DFT results

VTaSe4 [P2/c] was studied in PBEsol+DMFT, where its highest long-lived on-site d-electron moment in the paramagnetic (PM) phase equals 1.191 μ_B, its max. d-shell μ<sub>inst</sub> equals 2.168 μ_B and its ratio of the quasiparticle effective mass to the band mass equals 1.973.
Within SevenNet-0 (machine-learned potential), TiNi4Al5 [P4/mmm] is found to have an elastic constant C<sub>44</sub> of 63.81 GPa, a Poisson's ratio ν<sub>H</sub> in the Hill approximation of 0.397, a polycrystalline P-wave velocity of 6.320 km s⁻¹, a polycrystalline shear wave velocity of 2.614 km s⁻¹ and a θ<sub>D</sub> from elastic constants of 375.7 K.
Within DFT (r2SCAN), CuAu-I ordered GaInAs<sub>2</sub> [P-4m2] is found to have a θ<sub>D</sub> from elastic constants of 291.5 K.
SnHgAg<sub>2</sub>STe<sub>3</sub> [Cc] was studied in PET-OMAD-S (machine-learned potential), where its K<sub>0</sub> equals 44 GPa.
Pd<sub>5</sub>Hf [Cmmm] was studied in r2SCAN+rVV10 (remark: doubtful: it includes the strain energy of another functional's geometry), where its formation energy per atom equals -0.65 eV/atom.
Within MACE-MPA-0 (machine-learned potential), Sn<sub>2</sub>ZnCdCs<sub>4</sub> [C2/m] (remark: doubtful: it relaxed to a cell whose proportions differ from the given one's by over 8%) is found to have a polycrystalline shear modulus in the Voigt-Reuss-Hill approximation of 5.73 GPa, a Young's modulus (Voigt–Reuss–Hill average) of 14.92 GPa, a Poisson's ratio ν<sub>H</sub> in the Hill approximation of 0.302, a polycrystalline P-wave velocity of 2.158 km s⁻¹, a polycrystalline shear wave velocity of 1.149 km s⁻¹ and a θ<sub>D</sub> from elastic constants of 107.2 K.
PbMn2F6 [P-31m] was studied in hybrid DFT (HSE06), where its maximum spin magnetic moment on a single atom equals 4.640 μ_B.
Within DFT (PBEsol), Cu<sub>2</sub>UBa<sub>2</sub>S<sub>5</sub> [C2/m] is found to have a total magnetic moment per atom of 0.20 μ_B/atom.
Within DFT (r2SCAN), GaBP<sub>2</sub> [P-4m2] is found to have a formation energy per atom of -0.27 eV/atom.
Within MACE-MPA-0 (machine-learned potential), Ni<sub>4</sub>Y<sub>3</sub>Ge<sub>4</sub> [Immm] is found to have a lowest Γ-point phonon frequency excluding acoustic modes (imaginary reported as negative) of 62.18 1/cm.
Within DFT (PBEsol), Pd<sub>5</sub>ScGe<sub>2</sub> [Immm] is found to have a mean density of states in a window of roughly ±0.2 eV centred on E<sub>F</sub> of 0.442 states/eV per atom.
ilmenite-type MgGeO3 [R-3] was studied in DFT (LDA), where its orientationally averaged effective hole mass (harmonic average) equals 1.970 m₀.
Ga<sub>5</sub>C<sub>3</sub>N [P6<sub>3</sub>mc] was studied in DFT (r2SCAN) (remark: doubtful: the result may have an error that comes from the set-up or the analysis), where its average first-shell bond length around the Ga site equals 2.011 angstrom.
Ni3Al5 [C2/m] was studied in PET-OMat-S (machine-learned potential), where its average volume per atom equals 13.3 Å3/atom.
Within DFT (r2SCAN), Zn<sub>2</sub>Ge<sub>3</sub>O<sub>8</sub> [C2/m] is found to have a formation energy per atom of -1.79 eV/atom.
Within hybrid DFT (HSE06), CaSbAsO<sub>6</sub> [P-31m] (on the lattice of SrSbAsO6) is found to have a calculated minimum direct band gap of 4.577 eV.
dibismuth triselenide [P31c] (+1% biaxial strain in the (10-10) plane) was studied in revM06, where its calculated minimum direct band gap equals 2.614 eV. When unstrained Bi2Se3 (R-3m) is measured, the optical gap is 0.29 eV (295 K, onset of interband absorption in infrared transmittance).
Cd4MnPd5 [P4/mmm] (spins alternating (110) planes) was studied in hybrid DFT (HSE06) (remark: doubtful), where its energy referenced to the solution from a ferromagnetic initial guess equals -62.06 meV per Mn atom.
PtSn<sub>2</sub>TiTe<sub>8</sub> [Cm] was studied in r2SCAN+rVV10, where its theoretical density equals 7.090 g/cm^3, its avg. NN distance r<sub>NN</sub> equals 2.780 angstrom, its lattice parameter a equals 25.07 angstrom, its b-axis lattice constant equals 4.024 angstrom, its lattice constant c equals 7.219 angstrom and its interaxial angle β in the conventional cell equals 105.0 degrees.
Within optB88-vdW, GaTlF<sub>6</sub> [R-3] (+3% biaxial strain in the (0001) plane, other dimensions held) is found to have a m<sub>e</sub>* of 0.59 m₀.
Within HSEsol, TiErSi [P4/nmm] (+1.6% biaxial strain in the (110) plane) is found to have a mean density of states in a window of roughly ±0.2 eV centred on E<sub>F</sub> of 0.444 states/eV per atom, a spin polarization P close to the Fermi level of 47.79 % and a maximum spin magnetic moment on a single atom of 3.117 μ_B. In the lab, TiErSi (P4/nmm) shows an ordered moment of 8.4 μB (for Er, give or take 0.5, at 2 K, by neutron diffraction, on a powder).
Within hybrid DFT (HSE06), Al<sub>3</sub>LaMg<sub>4</sub> [P4/mmm] (-1% biaxial strain in the (100) plane) is found to have an average volume per atom of 23.8 Å3/atom.
Within hybrid DFT (HSE06), Ni<sub>2</sub>ZrMg [P4<sub>2</sub>/mmc] (remark: doubtful: it includes the strain energy of another functional's geometry) is found to have a total energy with respect to the Fm-3m-ordered phase of 58.69 meV/atom.
Ga<sub>2</sub>Ti<sub>2</sub>Fe [P4/mbm] (-1.5% biaxial strain in the (001) plane) was studied in DFT (r2SCAN), where its total magnetic moment per atom equals 0.24 μ_B/atom.
Within DFT (r2SCAN), Ag<sub>2</sub>B<sub>2</sub>SSe<sub>3</sub> [C2] (C2 order with 33% unlike pairs) is found to have an average volume per atom of 18.3 Å3/atom.
Within DFT (PBEsol), GaIr<sub>4</sub>Mn<sub>3</sub> [Pmmm] (-0.8% biaxial strain in the (001) plane) (remark: doubtful) is found to have a maximum distance from Ga to its first-shell neighbors of 2.770 angstrom and an out-of-plane strain normal to (001) of 0.713 %.
Within PET-OMat-S (machine-learned potential), H<sub>4</sub>MnNBr<sub>3</sub> [P6<sub>3</sub>] (remark: not the ground state) is found to have an elastic constant C<sub>44</sub> of 2.28 GPa and a Poisson's ratio ν<sub>H</sub> in the Hill approximation of 0.251.
Within PET-MAD-S 1.6 (machine-learned potential), TaPt2S3Se3 [Cm] (remark: doubtful: it includes the strain energy of another functional's geometry) is found to have a formation energy per atom of -0.64 eV/atom.
Within hybrid DFT (HSE06), Ga<sub>3</sub>Zn<sub>3</sub>Ag<sub>2</sub> [R32] is found to have a formation energy per atom of -0.01 eV/atom.
Within hybrid DFT (HSE06), Mg<sub>2</sub>SrTe<sub>3</sub> [P-3m1] is found to have an average volume per atom of 29.5 Å3/atom.
Within PET-OMAD-S+D3(BJ) (machine-learned potential), BiSb<sub>5</sub>Te<sub>9</sub> [P3m1] is found to have a lowest Γ-point phonon frequency excluding acoustic modes (imaginary reported as negative) of 23.08 1/cm.
Within DFT (r2SCAN), KAsF<sub>4</sub> [Pmn2<sub>1</sub>] (remark: doubtful) is found to have an orientationally averaged effective hole mass (harmonic average) of 5.876 m₀.